Calculated properties

| formula | symmetry | system | functional | remark | result | measured |
|---|---|---|---|---|---|---|
| AsCoTe | Pmn21, No. 31 | - | r2SCAN+rVV10 | - | density 7.95 g/cm³; energy above competing phases 18 meV/atom; cohesive energy 3.76 eV/atom; states at Fermi level 0.16 per eV per atom | - |
| AgLuSrTe3 | Cmcm, No. 63 | - | DFT (PBEsol) | - | net magnetic moment 0.00 μB/atom | - |
| BeGeN2 | Pmc21, No. 26 | - | DFT (r2SCAN) | - | calculated band gap 3.91 eV | band gap 4.9 eV (powder, diffuse reflectance) |
| AlCoHf | Pnma, No. 62 | - | DFT (r2SCAN) | - | volume 15.2 Å³/atom | - |
| AgC2N2Rb3 | P-3m1, No. 164 | - | DFT (r2SCAN) | - | net magnetic moment 0.00 μB/atom | - |
| SbAsO4 | C2/c | - | r2SCAN+D4 | - | density 6.62 g/cm³; energy above competing phases 105 meV/atom | - |
| Ni3Sn-type Ni3Zr | - | no spin | DFT (r2SCAN) | - | density 8.65 g/cm³; cohesive energy 5.35 eV/atom; states at Fermi level 0.326 per eV per atom | Ni3Zr (P63/mmc): density 8.3 g/cm³ |
| F7LiMn2 | C2/c, No. 15 | - | r2SCAN+U | the magnetic order is undecided | largest atomic moment 3.29 μB; magnetisation 0.83 T; lead of parallel spins over the best other order 0.0 meV per magnetic atom | - |